calcium orthoplumbate (Pbam)
functional: r²SCAN
theoretical least direct gap: 2.21 eV

lithium orthotantalate (I-42m)
functional: HSE06
theoretical least direct gap: 7.30 eV
density: 4.83 g/cm³
energy above competing phases: 55 meV/atom
experiment: Li3TaO4 (alloy, Fm-3m): smallest direct gap 4.95 eV (diffuse reflectance)

stannous bromide (Pnnm)
functional: r2SCAN+rVV10
energy of formation: -0.78 eV per atom
experiment: SnBr2 (Pnma): formation enthalpy -61.4 kcal/mol (298 K)

Pb2Pd3S2 (Pmma)
functional: PBE
density: 8.69 g/cm³
energy above competing phases: 22 meV/atom
cohesive energy: 3.72 eV/atom
states at Fermi level: 0.23 per eV per atom
experiment: Pb2Pd3S2 (laflammeite, monoclinic): density 9.41 g/cm³ (natural mineral, calculated from X-ray cell)

LiAlSe2 (Cmmm)
functional: r²SCAN
volume: 24.5 Å³ per atom

L12 Ni3Pt (Pm-3m)
functional: PBE
largest atomic moment: 0.74 μB
magnetisation: 0.59 T
size of the spin polarisation at Fermi level: 74 %
lead of parallel spins over the best other order: 46 meV per magnetic atom
experiment: saturation moment per atom 0.38 μB (Cu3Au type (L1_2), ordered, annealed, ordered; extrapolated to 0 K)

TcLi2O3 (C2/m)
functional: r²SCAN
energy of formation: -2.00 eV per atom

Cd3B2O4F4 (C2)
functional: r2SCAN+rVV10
energy of formation: -2.36 eV per atom

Cu3VO4 (I-42m)
functional: HSE06
theoretical band gap: 1.80 eV
experiment: optical gap 1.17 eV (roughly, at an unstated temperature, by diffuse reflectance, on a powder)

InMo4O6 (P4/mbm), species: O2
functional: r²SCAN
energy given off on taking up O2: 6.31 eV per molecule
mass that the first step takes up as O2: 4.0 %

Sr2Fe2O5 (P4/mmm)
functional: r²SCAN
theoretical band gap: 0.51 eV
experiment: Sr2Fe2O5 (Ima2): band gap 2.0 eV (film, optical transmission edge)

VCrCa2O6 (Ima2)
functional: r2SCAN+U
net moment: 0.00 μB per atom

tetragonal zircon BVO (I41/amd)
functional: r2SCAN+rVV10
density: 6.33 g/cm³
energy above competing phases: 18 meV/atom
cohesive energy: 5.30 eV/atom
experiment: density 6.25 g/cm³ (dreyerite, X-ray)

Na2SnBr6 (P-31m)
functional: vdW-DF3-opt2
net moment: 0.00 μB per atom

NdMnO3 (Pnma)
functional: r2SCAN+U
remark: 4f moments left out
largest atomic moment: 3.36 μB
magnetisation: 0.77 T
lead of parallel spins over the best other order: 6 meV per magnetic atom
experiment: ordered moment 3.22 μB (for Mn, 1.5 K, neutron powder diffraction)

Na2RuTaO6 (P21/c), double counting: following, kelvin: 600
functional: PBEsol+DMFT at 600 K
magnetic ions' share of the states at the poorer edge of the gap by DMFT, taken as 0 if there is no gap or a wide band sets it: 0.0 %